At the r2SCAN level, Pd<sub>2</sub>Sn<sub>2</sub>TiZr (P-4m2, no. 115) (remark: without LO-TO splitting) shows an ω<sub>max</sub>(Γ) of 225 cm-1.
According to PBEsol, Mg2Zn3CdO6 (Cm) (+3% uniaxial strain along [010]) has a mean atomic volume of 12.6 Å3/atom.
According to PET-OMat-S (machine-learned potential), BCFe (P6<sub>3</sub>mc, no. 186) (biaxial ε<sub>∥</sub> = +1%, (11-20) plane) has a strain energy of 1.886 meV atom⁻¹ and an average in-plane stress (σ<sub>xx</sub> + σ<sub>yy</sub>)/2 (tensile > 0) of 3.974 GPa.
At the PBEsol level, Co2AgPd2Si5 (P4mm) shows a mean atomic volume of 13.0 Å3/atom.
According to PBE, FeNi (Cm, no. 8) has a cell length a of 8.058 Å, a lattice constant b of 3.545 Å, a c-axis length of 7.101 Å, a ρ<sub>calc</sub> of 8.386 g/cm³, a nearest-neighbor distance averaged over all atoms of 2.491 Å and a conventional unit cell angle β of 116.6 deg. Measurements on FeNi (tetrataenite, P4/mmm) find a density of 8.28 g/cm³.
At the r2SCAN level, NbSb2 (C2/m) shows a cell length a of 10.29 Å, a lattice constant b of 3.675 Å, a c-axis length of 8.397 Å, a ρ<sub>calc</sub> of 8.138 g/cm³, a nearest-neighbor distance averaged over all atoms of 2.864 Å and a conventional unit cell angle β of 120.1 deg. In the lab, it shows a = 10.237, b = 3.631, c = 8.331 Å (polycrystal, 295 K, X-ray diffraction, on the paper's own axes) and a density of 8.22 g/cm³ (monoclinic).
According to MS2, Al<sub>2</sub>AsP (P3m1, no. 156) has a calculated band gap of 1.70 eV.
At the rigid-ion Morse (force field) level, GeO<sub>4</sub>Si (P-42<sub>1</sub>m, no. 113) ([001] axis strained uniaxially by +0.5%) shows a mean atomic volume of 8.9 Å3/atom.
According to r2SCAN, CPbSiSn (P3m1, no. 156) (remark: doubtful: it includes the strain energy of another functional's geometry) has a formation enthalpy of 0.49 eV/atom.
According to LAK, NbTi2Ni2Si3 (Pm) has a calculated band gap of 0.00 eV.
At the revPBE level, Li2InPb (Fm-3m) shows a lowest zone-center optical phonon frequency (negative if imaginary) of 62.70 cm-1.
According to r2SCAN, AgAuTl<sub>6</sub> (R-3m, no. 166) has a calculated band gap of 0.00 eV.
According to revPBE+D3(BJ), Ag (Fm-3m, no. 225) has a calculated band gap of 0.00 eV. As measured, it has a band gap of 0 eV (a metal, no gap).
At the vdW-DF2 level, TiMoCN (P3m1) shows a calculated band gap of 0.00 eV.
According to HSE06, cubic HfO<sub>3</sub>Pb (Pm-3m, no. 221) has a calculated band gap of 3.55 eV. Experiment gives HfO3Pb (perovskite, Pbam) a band gap of 3.4 eV (optical measurement).
At the PBEsol level, Ba<sub>2</sub>O<sub>6</sub>ScTa (P4/mmm, no. 123) (remark: without LO-TO splitting) shows an ω<sub>max</sub>(Γ) of 751 cm-1.